Compound & Space group & Case & measured & Functional & Remark & Magnetic moment [μB/atom] \\
\hline
Y6Al2CrN3 & C2/m & - & - & HSEsol & not the ground state & 0.4 \\
Co4Ge & I4/m & - & - & PBEsol & - & 0.9 \\
Cr2SiMoC4 & P3m1 & at the lattice parameters of Ti2SiMoC4 & - & mBEEF & - & 0.7 \\
TiVS3Se & Cm & - & - & rVV10 & - & 0.2 \\
FeCo4Mn & P3m1 & - & - & HSE06 & - & 2.5 \\
GdCo3B2 & P6/mmm & - & saturation moment per atom 1.09 μB (magnetization at 4.2 K up to 7 T) & LDA+U & - & 1.2 \\
spinel MgV2O4 & - & ε_biax = +1% in the (001) plane & - & optB88-vdW & not the ground state & 0.6 \\
HfV3S3Se5 & Pm & - & - & HISS & - & 0.3 \\
ErMnCo4 & F-43m & - & - & PBEsol & - & 2.0 \\
NiAuCu2 & R3m & - & - & HISS & doubtful & 0.3 \\
MoVTe4 & P-6m2 & under uniaxial strain of -1.5% in the [1-100] direction & - & r2SCAN+rVV10 & - & 0.2 \\
NiVF6 & R-3 & - & - & BEEF-vdW & not the ground state & 0.4 \\
Ir2CoNi & C2/m & - & - & LDA+SOC & - & 0.5 \\
MoFeCoSi & F-43m & - & - & r²SCAN & - & 0.7 \\
LiMnO2 & P2/c & - & - & LDA & - & 0.0 \\
Hf2VC & P6_3/mmc & - & - & r²SCAN & - & 0.4 \\